1. MoMnAs (space group P4/nmm): GGA-PBEsol volume 15.3 Å³/atom
2. MoMn2B4 (space group Immm): PET-OMat-S (machine-learned potential) enthalpy of formation -0.47 eV per atom
3. Bi2Si3O9 (space group P63/m), -1.5% biaxial strain in the (10-10) plane: SevenNet-l3i5 (machine-learned potential) E(ε) − E(0) 2.305 meV per atom, average of the two in-plane principal stresses (tension taken as positive) -1.766 GPa
4. Pd2BiTe (space group P-6m2): HSE06 enthalpy of formation -0.50 eV per atom
5. Ti2SnS3Se3 (space group P3m1), ε_[1-100] = -1.5%, uniaxial: HSE06 calculated E_gap 0.00 eV
6. ordered Mo0.5W0.5Al3 (space group C2/m): MACE-MPA-0 (machine-learned potential) (remark: doubtful: it relaxed to a cell whose proportions differ from the given one's by over 8%; without LO-TO splitting) highest Γ-point phonon frequency 335 cm⁻¹
7. MgY2Se4 (space group Ama2): GGA-PBEsol energy relative to the I-4 ordering 12.55 meV per atom
8. MnFeGa (space group Pnma): r²SCAN enthalpy of formation -0.17 eV per atom
9. KAgPtF6 (space group P312), +1% biaxial strain in the (0001) plane: PET-OMat-S (machine-learned potential) E(ε) − E(0) 0.543 meV per atom, average of the two in-plane principal stresses (tension taken as positive) 0.471 GPa
10. CdP2 (space group Pna21), at 1 GPa: HSE06 calculated smallest valence-to-conduction band gap at the same k-point 2.486 eV, directional harmonic mean hole mass ⟨1/mh*⟩⁻¹ 0.550 m₀; vs experiment: CdP2 (P43212) at ambient pressure: band gap = 2.02 eV (single crystal, 293 K)
11. BaSrLaBiO6 (space group Cm), cell parameters taken from BaSrLaTaO6: B1WC calculated smallest valence-to-conduction band gap at the same k-point 4.005 eV, median optical transition energy E_med 9.536 eV
12. Ag5F4Br (space group I4/m): r²SCAN volume 16.4 Å³/atom